First-principles data

Q: What does LAK give for NaAsS2 (space group P21/c)?
A: The formation energy from the elements is -0.74 eV/atom.

Q: What does BLYP give for filled skutterudite CeFe4P12?
A: The bulk modulus B is 129 GPa.
Measurements on it find a bulk modulus of 162 GPa (filled skutterudite, high-pressure X-ray diffraction).

Q: What does r2SCANh give for spinel ZnCo2O4?
A: The cell volume per atom is 9.3 A^3/atom.

Task: estimate the DFT-PBE result for FeB-type MnB (space group Pnma).
Answer: formation energy from the elements -0.49 eV/atom
Experimentally, it has a formation enthalpy of -75.3 kJ/mol (298 K).

Q: What does HSE06+D3 give for Yb2Ni12P7 (space group P-6)?
A: The spin moment per Ni atom is 0.26 Bohr magnetons.

Q: What does G0W0 from HSE06 give for SrBi2Nb2O9 (space group Cmc21) (on the r2SCAN structure)?
A: The theoretical band gap is 4.24 eV.
Measurements on it find a band gap of 3.43 eV (powder, UV-visible absorption edge).

Q: What does r2SCAN0 give for bixbyite In2O3 (space group Ia-3) (remark: of the electrons alone, at long wavelengths)?
A: The index of refraction is 1.95 and the linear birefringence is 0.000.
As measured, it has a refractive index of 2.08 (cubic, Tl2O3 type, at 589.3 nm).

Q: What does DFT-PBEsol give for antifluorite Na2Se?
A: The unit cell dimension a is 6.779 Å.
As measured, it has a = 6.823 Å (antifluorite).

Task: estimate the optB86b-vdW result for vysotskite (PdS) (space group P4_2/m).
Answer: cell volume per atom 17.4 A^3/atom
In experiments on PdS (P42/m), the volume is 17.07 Å³/atom (diffraction).

Task: estimate the PBE0 result for K2Au2SnS4 (space group P-1) (on the r2SCAN+rVV10 structure).
Answer: theoretical direct gap Eg^dir 3.61 eV

Q: What does HSEsol give for BaMgF4 (space group Cmc21)?
A: The theoretical direct gap Eg^dir is 9.29 eV.
Experiment gives BaMgF4 (Cmc21) an optical gap of 9.5 eV (absorption onset from transmission and excitation spectra).

Q: What does DFT-r2SCAN give for rutile NiF2?
A: The unit cell dimension a is 4.649 Å and the c-axis length is 3.061 Å.
As measured, NiF2 (P42/mnm) has a = 4.65, c = 3.084 Å (diffraction).

Task: estimate the HSEsol result for Li2WO4 (space group R-3).
Answer: unit cell dimension a 14.259 Å and c-axis length 9.505 Å
In experiments on it, a = 14.361, c = 9.602 Å (phenakite type, single crystal, X-ray diffraction).

Q: What does DFT-PBE give for PbCuAsS3 (space group Pmn2_1)?
A: The formation energy from the elements is -0.32 eV/atom.

Task: estimate the revPBE+D3 result for fluorite-type LaH2 (space group Fm-3m).
Answer: unit cell dimension a 5.582 Å
When it is measured, a = 5.669 Å (X-ray powder camera).

Q: What does HSEsol give for Mg2Si (space group Fm-3m) (remark: of the electrons alone, at long wavelengths)?
A: The index of refraction is 3.59 and the linear birefringence is 0.000.
Measurements on it find a refractive index of 4 (at 550 nm, approximate value).

Task: estimate the rVV10 result for Cr3Si-type Nb3Al.
Answer: cell volume per atom 17.8 A^3/atom

Q: What does vdW-DF3-opt2 give for Nb5Ge3 (space group I4/mcm)?
A: The formation energy from the elements is -0.49 eV/atom.

Q: What does DFT (LDA) give for zinc-blende InAs (remark: without LO-TO splitting)?
A: The highest optical phonon frequency at Γ is 215 cm-1.
Experiment gives it a highest zone-centre phonon of 215 cm⁻¹ (polycrystal, far-infrared reflectivity).

Task: estimate the DFT-PBE result for delafossite LaCuO2 (space group R-3m).
Answer: highest Γ-point phonon frequency including LO-TO splitting 666 cm-1

Q: What does PBE0 give for CePO4 (space group P2_1/c)?
A: The theoretical direct gap Eg^dir is 5.47 eV.

Task: estimate the rVV10 result for chalcopyrite LiGaTe2 (space group I-42d).
Answer: formation energy from the elements -0.60 eV/atom

Task: estimate the rev-vdW-DF2 result for vacancy-ordered double perovskite Cs2TeI6.
Answer: cell volume per atom 44.3 A^3/atom

Task: estimate the RPBE result for monoclinic GaTe (space group C2/m) (remark: it relaxed far from the starting structure).
Answer: static dielectric constant ε0 8.3
Experiment gives it a static permittivity of 9.7 (along c).